K2S2 (P-62m): calculated and measured properties

### Density
| source | value | notes |
|---|---|---|
| r²SCAN | 1.936 g/cm³ | calculated |
| r2SCAN+rVV10 | 1.98 g/cm³ | calculated |
| GGA-PBE | 1.876 g/cm³ | calculated |
| GGA-PBEsol | 1.996 g/cm³ | calculated |
| HSEsol | 2 g/cm³ | calculated |
| lab | 1.89 g/cm³ | Na2O2 type, sample heated to 320 C under N2 |
| lab | 1.973 g/cm³ | - |
| lab | 1.95 g/cm³ | - |

### Lattice constant a
| source | value | notes |
|---|---|---|
| GGA-PBEsol | 8.456 Å | calculated |
| GGA-PBE | 8.583 Å | calculated |
| r²SCAN | 8.51 Å | calculated |
| lab | 8.49 Å | Na2O2 type, X-ray diffraction |

### Formation energy
| source | value | notes |
|---|---|---|
| AM05 | -1.03 eV/atom | calculated |
| GGA-PBEsol | -0.955 eV/atom | calculated |
| GGA-PBE | -0.94 eV/atom | calculated |
| PET-OMat-S (machine-learned potential) | -0.953 eV/atom | calculated |
| DFT-LDA | -1.184 eV/atom | calculated |
| PET-OMAD-S (machine-learned potential) | -0.964 eV/atom | calculated |
| r²SCAN | -1.121 eV/atom | calculated |
| SevenNet-l3i5 (machine-learned potential) | -0.965 eV/atom | calculated |
| HSEsol | -1.041 eV/atom | calculated |
| r2SCAN+rVV10 | -1.119 eV/atom | calculated |
| lab | -432.2 kJ/mol, or -1.12 eV/atom | formation enthalpy, 298 K |

### Lattice constant c
| source | value | notes |
|---|---|---|
| GGA-PBE | 5.921 Å | calculated |
| r²SCAN | 5.839 Å | calculated |
| GGA-PBEsol | 5.734 Å | calculated |
| lab | 5.84 Å | X-ray rotation and powder photographs |